Computed values

Cd2Hg2SeTe3 [P3m1], 4 + 4 superlattice
functional: r2SCAN
formation enthalpy: -0.39 eV atom⁻¹

LaCmBr6 [#174]
functional: r2SCAN
maximum local spin moment: 6.545 Bohr magnetons

Sn2Ir2SeS [#7], 2 + 2 superlattice
functional: GW (G0W0 from r2SCAN)
computed VBM–CBM gap: 1.10 eV

WB2 [R-3m]
functional: r2SCAN
average volume per atom: 9.1 Å^3/atom
expt.: WB2 (P6/mmm): volume 8.03 Å³/atom (diffraction)

FeVMnSi [#25], 4 + 4 superlattice
functional: PBEsol
remark: doubtful
average volume per atom: 11.4 Å^3/atom

MnCoFe2Al8 [P4/mmm], 1 + 1 superlattice
functional: BEEF-vdW
density of states within about 0.4 eV of the Fermi energy: 0.419 states/eV per atom
spin polarization P close to the Fermi level: -37.33 %
maximum local spin moment: 0.971 Bohr magnetons

TaSeS [R3m], 1 + 1 superlattice
functional: rev-vdW-DF2
density of states within about 0.4 eV of the Fermi energy: 0.651 states/eV per atom

YMg5 [#65]
functional: PBEsol
formation enthalpy: -0.05 eV atom⁻¹

NiCoHfSi3 [#160]
functional: PBEsol+DMFT
computed VBM–CBM gap: 0.00 eV

CoLaGe3 [#107]
functional: r2SCAN
density ρ: 7.451 g/cm³
average nearest-neighbor distance: 2.486 Å
unit-cell parameter a: 4.338 Å
lattice constant c: 9.845 Å
mean Ge NN distance: 2.333 Å
expt.: a = 4.351, c = 9.872 Å (tetragonal BaNiSn3 type, 300 K, powder X-ray diffraction)

InTlTi6N2 [#123], 1 + 1 superlattice
functional: LAK
remark: doubtful: it includes the strain energy of another functional's geometry
formation enthalpy: -0.74 eV atom⁻¹

GaInZn2P2O2 [#6], 1 + 1 superlattice
functional: revTPSS
remark: doubtful: it includes the strain energy of another functional's geometry
formation enthalpy: -0.67 eV atom⁻¹